Relaxed structures from a DFT study of Fe on La's site in La2O3 (P-3m1)

They can include metastable forms and reference structures, such as a clean host or a free molecule. Learned potentials proposed many of the starting structures, and made any amorphous part.

A periodic cell (FeLa23O36, charge +1, net moment 4 μB), relaxed in HSE06:
60
Lattice="7.8705 0 -6.1266 -3.9353 6.8161 -6.1266 3.9353 6.8161 6.1266" pbc="T T T"
O 5.948 5.737 -8.377
O 1.865 5.765 -8.31
O 3.946 9.097 -8.105
La 3.918 4.569 -7.647
La 5.884 7.874 -7.533
La 1.954 7.963 -7.543
O 5.65 3.606 -6.3
O 1.999 3.431 -6.154
O 3.949 6.782 -6.165
O 7.827 6.665 -6.086
O -0.097 6.929 -6.088
O 5.924 10.297 -6.114
La 4.035 2.304 -4.677
La 1.98 5.646 -4.582
La 5.949 5.595 -4.61
La -1.962 5.694 -4.602
La -0.097 9.082 -4.631
La 3.898 9.086 -4.587
La 7.858 9.107 -4.612
La 5.87 12.523 -4.563
O 6.293 1.289 -4.094
O 7.921 4.178 -4.015
O -0.022 4.528 -3.995
O 1.945 7.945 -3.972
O 5.873 7.939 -4.007
O -2.306 8.09 -4.027
O 7.859 11.397 -3.973
Fe 7.896 2.279 -3.896
O 3.951 4.553 -3.943
O 3.903 11.366 -3.946
O 4.054 2.214 -2.3
O 0.003 2.263 -2.181
O 1.94 5.677 -2.187
O 6.036 5.698 -2.188
O 9.819 5.69 -2.211
O -0.068 9.001 -2.163
O 3.912 9.084 -2.16
O 7.845 9.074 -2.234
O 1.919 12.538 -2.14
La 2.042 1.234 -1.55
La 5.9 7.966 -1.559
La 9.811 7.992 -1.562
La -0.024 4.516 -1.496
La 3.974 4.533 -1.518
La 1.957 7.912 -1.539
La -0.022 11.252 -1.532
La 3.88 11.37 -1.513
La 7.923 4.585 -1.418
O 2.322 3.452 -0.171
O -0.012 13.5 -0.134
O 5.864 3.398 0.011
O 3.955 6.762 0.009
O 8.023 6.844 0.04
O 1.9 10.251 -0.048
La 1.974 5.618 1.501
La 3.956 9.068 1.502
La 5.855 5.697 1.556
O 1.964 7.934 2.118
O 5.948 7.987 2.127
O 3.93 4.51 2.221

A periodic cell (FeLa23O36, charge -3, net moment 2 μB), relaxed in HSE06 with forces of up to 0.14 eV/Å left:
60
Lattice="7.8705 0 -6.1266 -3.9353 6.8161 -6.1266 3.9353 6.8161 6.1266" pbc="T T T"
O 1.974 5.565 -8.368
O 6.031 5.814 -8.378
La 1.942 7.831 -7.767
La 5.815 8.05 -7.785
La 4.032 4.572 -7.706
O 3.811 9.129 -7.198
O 5.694 3.559 -6.326
O 0.131 6.634 -6.23
O 3.976 6.464 -6.079
O 6.2 10.246 -6.102
La 4.001 9.08 -4.759
La 5.878 5.57 -4.678
La 1.974 5.67 -4.684
La 7.899 9.036 -4.656
La 0.074 9.273 -4.672
La 3.883 2.262 -4.584
La -1.955 5.711 -4.639
La 6.051 12.505 -4.63
O -1.932 8.051 -4.446
Fe 8.668 2.639 -4.237
O 5.904 7.904 -4.077
O 2.009 8.002 -4.131
O 3.989 11.343 -4.101
O -0.01 4.514 -3.958
O 8.005 11.296 -3.984
O 5.633 1.019 -3.948
O 7.828 4.272 -3.906
O 3.91 4.483 -3.92
O 5.921 5.691 -2.275
O 1.938 5.758 -2.278
O 0.021 9.012 -2.265
O 3.947 9.07 -2.265
O 7.857 9.046 -2.231
O 0.02 2.276 -2.076
O 9.726 5.723 -2.126
O 2.036 12.5 -2.149
O 3.897 2.255 -2.045
La 5.908 7.947 -1.579
La 2.003 7.976 -1.597
La 3.962 11.321 -1.568
La 0.042 4.565 -1.488
La 3.908 4.591 -1.513
La 7.812 4.595 -1.475
La -0.037 11.358 -1.508
La 1.935 1.105 -1.397
La 9.843 8.001 -1.447
O -0.024 13.33 -0.165
O 2.1 3.744 -0.067
O 3.944 6.894 -0.054
O 7.709 6.865 -0.087
O 2.016 10.106 -0.056
O 5.821 10.157 0.003
O 5.608 3.778 0.095
O 0.111 6.676 0.1
La 5.926 5.723 1.532
La 3.937 9.085 1.522
La 1.925 5.653 1.572
O 2.017 7.95 2.239
O 3.941 4.669 2.26
O 5.872 7.987 2.269

A periodic cell (FeLa23O36, charge +3, net moment 2 μB), relaxed in DD-RSH-CAM with forces of up to 0.12 eV/Å left:
60
Lattice="7.8705 0 -6.1266 -3.9353 6.8161 -6.1266 3.9353 6.8161 6.1266" pbc="T T T"
O 5.948 5.718 -8.33
O 1.903 5.802 -8.304
O 3.957 9.211 -8.236
La 3.86 4.666 -7.697
La 5.882 7.933 -7.587
La 1.996 8.048 -7.552
O 5.743 3.468 -6.335
O 3.954 6.896 -6.213
O 5.962 10.253 -6.163
O 2.078 3.446 -6.109
O -0.07 6.916 -6.08
La 3.973 2.277 -4.624
O 7.937 4.09 -4.556
La 2.038 5.647 -4.59
La -1.932 5.689 -4.597
La 6.048 5.703 -4.617
La 0.006 9.002 -4.592
La 7.917 9.155 -4.603
La 3.97 9.071 -4.532
La 5.889 12.584 -4.549
O 6.265 1.331 -4.141
O -2.274 8.105 -4.088
Fe 7.905 2.285 -4.007
O 0.028 4.556 -3.976
O 4.074 4.584 -4.002
O 5.956 7.957 -3.951
O 3.947 11.375 -3.982
O 7.844 11.449 -3.95
O 2.007 7.933 -3.942
O 9.786 5.638 -2.256
O 0.033 2.275 -2.164
O 4.001 2.275 -2.24
O 2.037 5.633 -2.177
O 6.129 5.677 -2.241
O -0.012 8.973 -2.198
O 7.933 9.159 -2.177
O 1.927 12.489 -2.169
O 3.976 9.094 -2.118
La 2.035 1.131 -1.585
La 4.125 4.609 -1.604
La 9.846 7.933 -1.605
La -0.02 11.211 -1.58
La 0.042 4.565 -1.538
La 2.008 7.896 -1.515
La 5.984 7.988 -1.526
La 3.896 11.374 -1.518
La 7.964 4.586 -1.251
O 2.235 3.428 -0.196
O 0.019 13.474 -0.164
O 5.911 3.407 -0.031
O 4.017 6.69 -0.031
O 0.019 6.766 0.014
O 8.005 6.848 0.016
O 1.93 10.272 -0.001
La 1.995 5.665 1.49
La 3.976 9.105 1.524
La 5.846 5.663 1.557
O 2.009 7.932 2.124
O 5.948 7.954 2.139
O 3.914 4.466 2.167

A periodic cell (FeLa23O36, charge +2, net moment 3 μB), relaxed in DD-RSH-CAM with forces of up to 0.13 eV/Å left:
60
Lattice="7.8705 0 -6.1266 -3.9353 6.8161 -6.1266 3.9353 6.8161 6.1266" pbc="T T T"
O 5.902 5.875 -8.435
O 1.87 5.774 -8.342
O 4.016 9.04 -8.205
La 3.924 4.618 -7.65
La 1.972 7.963 -7.548
La 5.895 7.909 -7.359
O 5.715 3.717 -6.347
O 5.927 10.237 -6.154
O 1.996 3.47 -6.101
O 7.844 6.696 -6.083
O 3.902 6.807 -6.146
O -0.006 6.872 -6.092
O 1.948 10.15 -6.118
La 3.997 2.298 -4.624
La 1.982 5.619 -4.565
La 5.992 5.576 -4.582
La -1.981 5.721 -4.635
La -0.004 9.004 -4.599
La 7.882 9.144 -4.565
La 5.859 12.545 -4.564
O -2.354 8.203 -4.529
La 3.903 9.056 -4.525
O 6.241 1.342 -4.125
Fe 7.881 2.289 -3.979
O 7.94 4.203 -3.994
O -0.061 4.543 -3.985
O 5.901 7.924 -4.003
O 3.92 11.341 -3.953
O 7.853 11.422 -3.974
O 3.995 4.549 -3.915
O 1.95 7.909 -3.9
O 3.989 2.244 -2.219
O 0.016 2.267 -2.167
O 6.039 5.663 -2.153
O 9.846 5.703 -2.164
O -0.096 8.938 -2.213
O 7.846 9.107 -2.188
O 1.932 12.501 -2.165
O 1.981 5.596 -2.126
O 3.931 9.06 -2.122
La 2.005 1.141 -1.556
La 0 11.194 -1.566
La -0.116 4.557 -1.54
La 4.067 4.56 -1.547
La 1.962 7.874 -1.496
La 5.926 7.957 -1.537
La 9.819 8.021 -1.521
La 3.917 11.36 -1.516
La 7.97 4.529 -1.426
O 2.073 3.567 -0.177
O -0.051 13.45 -0.186
O 1.849 10.211 -0.055
O 3.945 6.75 0.035
O 7.967 6.847 0.065
La 5.873 5.681 1.547
La 3.956 9.081 1.528
La 1.981 5.689 1.564
O 3.917 4.457 2.171
O 1.969 7.96 2.175
O 5.942 7.97 2.152

A periodic cell (FeLa23O36, charge +1, net moment 4 μB), relaxed in DD-RSH-CAM:
60
Lattice="7.8705 0 -6.1266 -3.9353 6.8161 -6.1266 3.9353 6.8161 6.1266" pbc="T T T"
O 5.916 5.742 -8.422
O 1.9 5.774 -8.288
O 3.937 9.09 -8.165
La 3.934 4.553 -7.645
La 5.962 7.856 -7.518
La 1.852 7.954 -7.513
O 5.664 3.682 -6.245
O 3.985 6.901 -6.175
O 1.995 10.168 -6.165
O 5.824 10.214 -6.175
O 7.751 13.292 -6.244
O 2.044 3.421 -6.138
O 7.767 6.649 -6.104
O -0.084 6.988 -6.115
La 3.991 2.342 -4.665
La -2.058 5.704 -4.66
La 5.944 5.593 -4.587
La 1.946 5.665 -4.563
La -0.093 9.099 -4.589
La 3.941 9.086 -4.596
La 7.899 9.073 -4.569
La 5.959 12.576 -4.584
O 6.254 1.359 -3.974
O 7.889 4.113 -3.968
O -0.046 4.551 -4.029
O 5.914 7.938 -3.97
O 1.955 7.954 -3.975
O -2.337 8.133 -3.975
O 3.947 11.374 -3.973
Fe 7.873 2.263 -3.914
O 3.925 4.582 -3.936
O 7.849 11.335 -3.939
O 3.986 2.231 -2.295
O 9.772 5.657 -2.291
O 0.001 2.274 -2.186
O 1.914 5.683 -2.188
O 6.021 5.695 -2.168
O -0.042 8.98 -2.169
O 7.901 9.047 -2.192
O 3.94 9.09 -2.156
O 1.994 12.536 -2.185
La 1.978 7.94 -1.557
La 5.924 7.969 -1.557
La 3.912 11.365 -1.558
La 1.998 1.202 -1.541
La -0.07 4.537 -1.544
La 3.949 4.544 -1.514
La 9.882 7.894 -1.542
La -0.008 11.347 -1.511
La 7.923 4.638 -1.38
O 2.323 3.475 -0.117
O 3.933 6.744 -0.014
O 8.061 6.812 0.015
O 1.915 10.251 -0.032
La 1.998 5.595 1.468
La 3.939 9.086 1.49
La 5.897 5.705 1.562
O 1.99 7.907 2.105
O 5.929 7.987 2.112
O 3.966 4.536 2.198

A periodic cell (FeLa23O36, charge -3, net moment 2 μB), relaxed in DD-RSH-CAM:
60
Lattice="7.8705 0 -6.1266 -3.9353 6.8161 -6.1266 3.9353 6.8161 6.1266" pbc="T T T"
O 1.977 5.561 -8.366
O 6.036 5.816 -8.382
La 1.944 7.823 -7.766
La 5.819 8.054 -7.769
La 4.039 4.581 -7.707
O 3.802 9.129 -7.179
O 5.687 3.565 -6.327
O 0.146 6.614 -6.242
O 3.97 6.451 -6.076
O 6.209 10.248 -6.092
La 4.004 9.083 -4.754
La 5.866 5.575 -4.675
La 1.975 5.666 -4.674
La 0.089 9.273 -4.653
La 3.879 2.261 -4.573
La -1.953 5.713 -4.638
La 7.902 9.047 -4.646
La 6.057 12.506 -4.621
O -1.916 8.046 -4.494
Fe 8.654 2.643 -4.29
O 5.904 7.908 -4.079
O 2.019 7.998 -4.126
O 3.993 11.342 -4.103
O -0.009 4.515 -3.953
O 8.007 11.301 -3.977
O 5.617 1.015 -3.939
O 7.815 4.304 -3.94
O 3.902 4.476 -3.911
O 5.911 5.688 -2.277
O 1.943 5.756 -2.273
O 0.038 8.998 -2.258
O 3.953 9.067 -2.263
O 7.852 9.052 -2.231
O 2.036 12.488 -2.155
O 0.027 2.279 -2.068
O 9.718 5.741 -2.132
O 3.894 2.252 -2.037
La 5.91 7.94 -1.585
La 2.018 7.976 -1.594
La 3.965 11.315 -1.577
La 0.043 4.576 -1.494
La 3.905 4.584 -1.507
La 7.811 4.591 -1.5
La 9.838 8.011 -1.459
La -0.055 11.353 -1.517
La 1.94 1.083 -1.415
O -0.031 13.319 -0.169
O 7.701 6.865 -0.095
O 2.024 10.097 -0.053
O 2.082 3.746 -0.033
O 3.949 6.896 -0.049
O 5.815 10.15 0.011
O 5.594 3.788 0.099
O 0.113 6.68 0.101
La 5.933 5.72 1.532
La 3.941 9.088 1.531
La 1.926 5.672 1.577
O 2.019 7.962 2.244
O 3.945 4.676 2.259
O 5.874 7.983 2.27
